{"formula": "Li3SeO4F", "sg": "#215", "xc": "hybrid DFT (HSE06)", "theoretical band gap [eV]": 6.32}
{"formula": "CdHfAs2", "sg": "#166", "xc": "DFT (r2SCAN)", "lowest optical phonon at the zone centre (negative if imaginary) [cm⁻¹]": 58.12}
{"formula": "ZnLa2N2", "sg": "#139", "xc": "PET-MAD-S 1.6 (machine-learned potential)", "remark": "without LO-TO splitting", "highest zone-center phonon frequency [cm-1]": 488}
{"formula": "AgZnAsO4", "sg": "#82", "xc": "HISS", "theoretical band gap [eV]": 3.71}
{"formula": "Y2PSb", "sg": "#123", "xc": "MACE-MPA-0 (machine-learned potential)", "volume [Å³/atom]": 26.6}
{"formula": "NbRuSi", "sg": "#187", "case": "+3% biaxial strain in the (10-10) plane, other dimensions held", "xc": "hybrid DFT (HSE06)", "density of states within about 0.2 eV of the Fermi level [states/eV per atom]": 0.410, "mean Fermi velocity [10⁵ m/s]": 6.662, "energy relative to the unstrained cell [meV/atom]": 40.90, "mean in-plane stress, positive in tension [GPa]": 13.97}
{"formula": "Sn9Si", "sg": "R3m", "case": "+1% biaxial strain in the (0001) plane", "xc": "r2SCAN+SOC", "density of states within about 0.2 eV of the Fermi level [states/eV per atom]": 0.036}
{"formula": "NaGeH3", "sg": "#160", "xc": "DFT (PBEsol)", "volume [Å³/atom]": 15.0}
{"formula": "BaPtSb2", "sg": "#10", "xc": "DFT (r2SCAN)", "mean distance from the Sb site to its 3 nearest neighbours [Å]": 2.783}
{"formula": "CoNi2In2", "sg": "#156", "xc": "DFT (PBEsol)", "density of states within about 0.2 eV of the Fermi level [states/eV per atom]": 1.036, "spin polarisation near the Fermi level [%]": -30.59, "largest spin moment on one atom [μB]": 0.888}
{"formula": "Cs2SrRuO6", "sg": "#225", "xc": "DFT (r2SCAN)", "density [g/cm³]": 5.462, "mean distance to the nearest neighbour [Å]": 2.174, "lattice constant a [Å]": 8.748, "mean distance from the Ru site to its 6 nearest neighbours [Å]": 1.858}
{"formula": "ScS", "sg": "#187", "xc": "DFT (r2SCAN)", "density [g/cm³]": 3.530, "mean distance to the nearest neighbour [Å]": 2.642, "lattice constant a [Å]": 3.522, "lattice constant c [Å]": 3.373, "mean distance from the S site to its 6 nearest neighbours [Å]": 2.642, "experiment": "ScS (Fm-3m): density 3.66 g/cm³ (x-ray)"}
{"formula": "Sc3GeSe2", "sg": "Immm", "xc": "hybrid DFT (HSE06)", "bulk modulus [GPa]": 85}
{"formula": "PbSb2O6-type SrSb2O6", "sg": "P-31m", "xc": "WC", "volume [Å³/atom]": 14.5, "experiment": "volume 14.35 Å³/atom (294 K, diffraction)"}
{"formula": "BaPdO3", "sg": "P63mc", "case": "-2.4% uniaxial strain along [11-20]", "xc": "DFT (r2SCAN)", "energy relative to the unstrained cell [meV/atom]": 3.134, "uniaxial stress, positive in tension [GPa]": -2.841}
{"formula": "Gd3Sc3TeO12", "sg": "R3", "xc": "PBEsol+U", "hole mass (harmonic mean over directions) [m_e]": 2.040, "largest spin moment on one atom [μB]": 6.846}
{"formula": "MoCu2", "sg": "#227", "case": "on the lattice of MoNi2", "xc": "r2SCAN-L", "density of states within about 0.2 eV of the Fermi level [states/eV per atom]": 0.813}
{"formula": "MgGeN2", "sg": "I-42d", "case": "-1.2% biaxial strain in the (110) plane", "xc": "HSE06+BSE", "refractive index at 589 nm with excitons": 2.319}
{"formula": "Pd2Si", "sg": "#129", "xc": "DFT (PBEsol)", "remark": "without LO-TO splitting", "highest zone-center phonon frequency [cm-1]": 447}
{"formula": "SrTlAlTeSe3", "sg": "Aem2", "xc": "PET-OMAD-S (machine-learned potential)", "volume [Å³/atom]": 30.0}
{"formula": "HfScTa2Ga2", "sg": "Imma", "xc": "SCAN", "remark": "doubtful: it includes the strain energy of another functional's geometry", "energy of mixing from ScTaGa and HfTaGa in the P4/nmm structure [meV/atom]": 19.72}
{"formula": "MgCdZn2S4", "sg": "Cm", "case": "+2.4% biaxial strain in the (001) plane", "xc": "DFT (PBEsol)", "theoretical band gap [eV]": 1.78}
{"formula": "In2Al2N3Sb", "sg": "Pmm2", "xc": "PET-OMAD-S (machine-learned potential)", "formation energy [eV/atom]": -0.39}
{"formula": "ZrGe", "sg": "#216", "xc": "RPA@r2SCAN", "energy relative to the Fm-3m structure [meV/atom]": 1040}